First-principles data

| formula | symmetry | system | experimental value | method | remark | result |
|---|---|---|---|---|---|---|
| Nb6CN5 | P-31m | - | - | r²SCAN | - | phonon-limited resistivity at 300 K 24.9 μΩ cm |
| 2H-copper(I) aluminate | - | (11-20) plane strained biaxially by -3.6% | unstrained CuAlO2 (P63/mmc): volume = 9.99 Å³/atom (diffraction) | r²SCAN | - | volume 9.4 Å³/atom |
| scandium dioxide (ScO2) | #2 | [001] axis strained uniaxially by +1% | - | MACE-MPA-0 (machine-learned potential) | - | lowest optical phonon at the zone centre (negative if imaginary) 91.10 cm⁻¹ |
| Ag2ZnI4 | I-4 | - | - | MN15-L | - | calculated smallest direct gap 2.402 eV |
| MgSnP2O8 | #12 | - | - | r²SCAN | without LO-TO splitting | highest zone-center phonon frequency 1245 cm-1 |
| BaIn4Bi2 | C2/m | - | - | r²SCAN | - | elastic Debye temperature 133.2 K |
| potassium hexabromohafnate (K2HfBr6) | #12 | - | - | PBEsol | doubtful | mean electron effective mass 1.49 m_e |
| Mo2AuC | #160 | - | - | r2SCAN+SOC | - | density of states within about 0.2 eV of the Fermi level 0.748 states/eV per atom; mean Fermi velocity 3.275 10⁵ m/s |
| Ir2Si | #225 | - | - | SCAN+rVV10 | - | formation energy -0.53 eV/atom |
| RbHgScF6 | #149 | [11-20] axis strained uniaxially by -2.4% | - | PET-OMat-S+D3(BJ) (machine-learned potential) | - | volume 19.3 Å³/atom |
| ordered Cd0.5Mg0.5S0.5Se0.5 | #115 | - | - | PBEsol | - | lowest optical phonon at the zone centre (negative if imaginary) 42.93 cm⁻¹ |
| MgTaI4 | R-3m | - | - | r2SCAN+D3(BJ) | - | density 6.308 g/cm³; mean distance to the nearest neighbour 2.857 Å; lattice constant a 3.932 Å; lattice constant c 42.06 Å; mean distance from the Ta site to its 6 nearest neighbours 2.853 Å |
| NaCl2 | #12 | - | - | HISS | doubtful: it relaxed to a cell whose proportions differ from the given one's by over 8% | calculated smallest direct gap 5.335 eV |
| ordered Hg0.2Cd0.8S0.2Te0.8 | #160 | (0001) plane strained biaxially by +1.6% | - | PBEsol | - | lowest optical phonon at the zone centre (negative if imaginary) 18.28 cm⁻¹ |
| yttrium tribromide (YBr3) | #148 | - | - | r²SCAN | - | calculated band gap 4.31 eV |
| SnHfSi2O8 | #65 | - | - | r²SCAN | - | calculated band gap 3.63 eV |
| rock-salt scandium monosulphide | - | [110] axis strained uniaxially by +2.4% | - | HSEsol | without LO-TO splitting | highest zone-center phonon frequency 345 cm-1 |
| CsVTe3 | #20 | - | - | PET-OMat-S (machine-learned potential) | - | volume 37.2 Å³/atom |
| Lu2NbBiO8 | #5 | - | - | r²SCAN | - | static dielectric constant 26.2 |
| AuLiCu2 | P4/mmm | - | - | OFR2 | - | volume 12.8 Å³/atom |
| AgScGa | P63/mmc | - | - | HSE06 | - | volume 18.7 Å³/atom |
| Ba6InGaO10 | I-42m | -1.5% biaxial strain in the (001) plane | - | LDA | - | calculated band gap 0.00 eV |
| NaSnAs | #156 | - | - | PET-OMat-S+D3(BJ) (machine-learned potential) | - | volume 26.5 Å³/atom |
| ordered Ta0.5Nb0.5N | #26 | - | - | r²SCAN | - | lattice constant a 3.200 Å; lattice constant b 5.700 Å; lattice constant c 5.649 Å; density 9.731 g/cm³; mean distance to the nearest neighbour 2.047 Å |